Computed values

## AgAu<sub>3</sub>O<sub>6</sub> (I4<sub>1</sub>/a)
HSE06 results
calculated energy gap including spin-orbit interaction: 0.56 eV

## AlOCl (Pmmn)
r²SCAN+D4 results
enthalpy of formation: -2.7 eV per atom
expt.: formation enthalpy -794.8 kJ/mol (powder, 298 K, solution calorimetry)

## KNa<sub>2</sub>H<sub>3</sub> (C2/m)
r²SCAN+rVV10 results
enthalpy of formation: -0.3 eV per atom

## Y2Os3Be (R-3m)
r²SCAN, from the optical spectrum results
plasma frequency ω<sub>p</sub> of the free electrons: 3.94 eV

## KHCO3 (P1)
r²SCAN results
electronic dielectric constant: 2.17
frequency of the lowest Γ-point optical mode: 108 cm⁻¹
highest phonon frequency at Γ with the non-analytical term correction: 3423 cm⁻¹
mean polar phonon frequency: 142 cm⁻¹

## CeTh2O4Se2 (I4mm)
r²SCAN results
net spin moment: 0.0 μB/atom

## K<sub>3</sub>AsSeS<sub>3</sub> (R3c)
r²SCAN results
density: 2.60 g/cc
formation energy with respect to competing phases: 11 meV atom⁻¹
crystal binding energy relative to isolated atoms: 3.12 eV per atom

## CsHS (P4/nmm)
HSE06 results
calculated band gap: 4.0 eV

## Ti2TaN (R-3m)
r²SCAN results
atomic volume: 14 Å³/atom

## Zr<sub>2</sub>RhCu (Fm-3m)
r²SCAN results
atomic volume: 18 Å³/atom

## Na<sub>3</sub>Ba<sub>2</sub>N (P-3m1)
r²SCAN results
net spin moment: 0.0 μB/atom

## K<sub>3</sub>P<sub>4</sub>F<sub>3</sub> (P2/m)
HSE06 results
calculated band gap: 1.2 eV

## Ga<sub>2</sub>B<sub>3</sub>N<sub>3</sub>Te<sub>2</sub> (P3)
HSE06 with spin-orbit coupling results
HSE06 single-axis weight of the spin polarisation at the bottom of the conduction band: 50 %
HSE06 spin splitting at the conduction band minimum: 15 meV
HSE06 band gap including spin-orbit coupling: 1.05 eV
HSE06 spin splitting at the valence band maximum: 105 meV
HSE06 conduction-band-edge Rashba constant: 0.64 eV Å
HSE06 valence-band-edge Rashba constant: 0.04 eV Å

## LaLuHg<sub>2</sub> (P4/mmm)
PBE results
net spin moment: 0.0 μB/atom

## Cu<sub>2</sub>ZrTeI<sub>4</sub> (I4/m)
r²SCAN+rVV10 results
net spin moment: 0.0 μB/atom

## Ba<sub>2</sub>IrH<sub>5</sub> (Pmn2<sub>1</sub>)
HSE06 results
calculated min. direct gap: 1.33 eV